Calculated properties

| crystal | symmetry | system | theory | remark | result | observed |
|---|---|---|---|---|---|---|
| LuOCl | P63mc | - | r2SCAN+rVV10 | - | cell volume per atom 18.1 Å³/atom | - |
| rhombohedral sodium iron fluoride (NaFeF4) | R-3, No. 148 | - | r2SCAN+U | the magnetic order is undecided | largest local moment 4.09 μB; spontaneous magnetization 0.00 T; energy change from FM to the most stable non-FM ordering -88 meV per magnetic atom | - |
| tetragonal intermetallic ZrTa2V6 | I4_1/amd, No. 141 | - | r²SCAN | - | cell volume per atom 15.4 Å³/atom | - |
| rhombohedral lanthanum nickel silicide (La2Ni14Si3) | R-3m, No. 166 | - | r²SCAN | - | formation energy per atom -0.42 eV/atom | - |
| ilmenite-type TiSnO3 | R-3, No. 148 | - | HSE | - | theoretical energy gap 2.18 eV | band gap = 1.82 eV (powder, diffuse reflectance) |
| orthorhombic cesium manganese copper arsenide (CsMn3CuAs3) | Pmm2, No. 25 | - | r²SCAN | - | formation energy per atom -0.47 eV/atom | - |
| tetragonal lithium vanadium oxide (LiV3O4) | I4/mmm, No. 139 | - | HSE | - | cell volume per atom 9.2 Å³/atom | - |
| rhombohedral Mn2GeRuO6 | R3, No. 146 | - | PBE+U | - | net magnetic moment μ 0.80 μB/atom | - |
| monoclinic potassium lanthanum platinum sulfide (KLaPt2S6) | C2/m, No. 12 | - | r²SCAN | - | net magnetic moment μ 0.00 μB/atom | - |
| hexagonal lithium sulfide (Li2S) | P-62m, No. 189 | - | HSE | - | theoretical energy gap 3.95 eV | - |
| Mn2MoO4 | C2/c | - | r2SCAN+U+rVV10 | - | stabilization energy of the best altermagnetic state over the best non-altermagnetic state 24.3 meV per magnetic atom; mean altermagnetic band splitting 0.049 eV; largest altermagnetic band splitting 0.33 eV | - |
| cubic lutetium magnesium selenide (Lu2MgSe4) | Fd-3m, No. 227 | - | HSE | - | theoretical E_g^dir 2.26 eV | - |
| In2MoO4 | C2/c | - | GGA-PBE | - | theoretical density 3.38 g/cm3; formation energy ΔE_cp relative to the most competing phases 37 meV atom⁻¹; E_coh 4.88 eV/atom | - |
| orthorhombic LiFeSiO4 | Imma, No. 74 | - | r²SCAN | - | formation energy per atom -2.34 eV/atom | - |
| monoclinic uranium zirconium oxide (UZrO5) | C2/c, No. 15 | - | r2SCAN+rVV10 | - | net magnetic moment μ 0.00 μB/atom | - |
| trigonal sodium bismuth vanadium oxide (Na3BiV2O8) | P-3, No. 147 | - | r²SCAN | - | cell volume per atom 14.9 Å³/atom | - |
| cubic europium platinum hydride (EuPtH3) | Pm-3m, No. 221 | - | r²SCAN | the magnetic order is undecided | largest local moment 6.74 μB; spontaneous magnetization 1.49 T; magnitude of the spin polarisation of the Fermi-level density of states 23 %; energy change from FM to the most stable non-FM ordering 1 meV per magnetic atom | - |
| Cr2O5 | C2/m | - | r2SCAN+U | - | cell volume per atom 13.2 Å³/atom | - |
| orthorhombic GaAsO3 | Pnma, No. 62 | - | r2SCAN+rVV10 | - | theoretical density 6.09 g/cm3; formation energy ΔE_cp relative to the most competing phases 157 meV atom⁻¹; E_coh 4.49 eV/atom | - |
| rhombohedral sodium lutetium oxide (NaLuO2) | R-3m, No. 166 | - | G0W0 with spin-orbit coupling | - | theoretical energy gap 6.29 eV | - |
| Sr2CuWO6 | I4/m | - | r²SCAN | - | formation energy per atom -2.50 eV/atom | - |
| orthorhombic Sr2NH2(NH2) | Imm2, No. 44 | - | HSE | - | theoretical E_g^dir 3.53 eV | - |
| CsMgP | P4/nmm | - | r2SCAN+rVV10 | - | theoretical density 3.67 g/cm3; formation energy ΔE_cp relative to the most competing phases -156 meV atom⁻¹; E_coh 2.87 eV/atom | - |
| BaSbO2(OH)3 | P-1 | - | r2SCAN+rVV10 | - | formation energy per atom -1.79 eV/atom | - |
| tetragonal potassium thallium nickel chloride (K2Tl2Ni3Cl10) | I4/mmm, No. 139 | - | r2SCAN+U | - | theoretical density 4.15 g/cm3; formation energy ΔE_cp relative to the most competing phases 28 meV atom⁻¹ | - |
| cubic intermetallic UOs | I2_13, No. 199 | - | r²SCAN | - | theoretical density 19.99 g/cm3; E_coh 6.91 eV/atom; N(E_F) 1.21 per eV per atom | - |
| hexagonal intermetallic Ho3Mg3CuAu2 | P-62m, No. 189 | element: H | r²SCAN | - | mean binding energy of the H atoms taken up on filling 0.29 eV | - |
| trigonal potassium aluminum tungsten oxide (KAlW2O8) | P-3m1, No. 164 | - | r²SCAN | - | cell volume per atom 15.7 Å³/atom | - |
| cubic Cs2LiSbBr6 | Fm-3m, No. 225 | - | r2SCAN+rVV10 | - | cell volume per atom 33.1 Å³/atom | - |
| hexagonal Na5ZnSiP | P-6m2, No. 187 | - | LAK | - | cell volume per atom 21.4 Å³/atom | - |
| orthorhombic zinc beryllium telluride (ZnBe2Te3) | Imm2, No. 44 | - | r2SCAN+rVV10 | - | formation energy per atom -0.48 eV/atom | - |
| orthorhombic CuHgSBr | Pmma, No. 51 | - | r2SCAN+rVV10 | - | net magnetic moment μ 0.00 μB/atom | - |